PBEsol+DMFT run on CaCo2O6 [#162] finished: calculated bandgap = 0.00 eV
PET-MAD-S 1.6 (machine-learned potential) run on chalcopyrite AgInTe2, +0.75% uniaxial strain along [110] finished: average volume per atom = 34.1 Å3/atom [measured: unstrained AgInTe2 (I-42d): volume 33.02 Å³/atom (diffraction)]